DFT results

According to r2SCAN+D3(BJ), rhombohedral Bi3Se4 in No. 166 has a cell parameter a of 4.321 angstrom and a c-axis length of 37.77 angstrom. When it is measured, a = 4.23, c = 40.4 Å (powder XRD).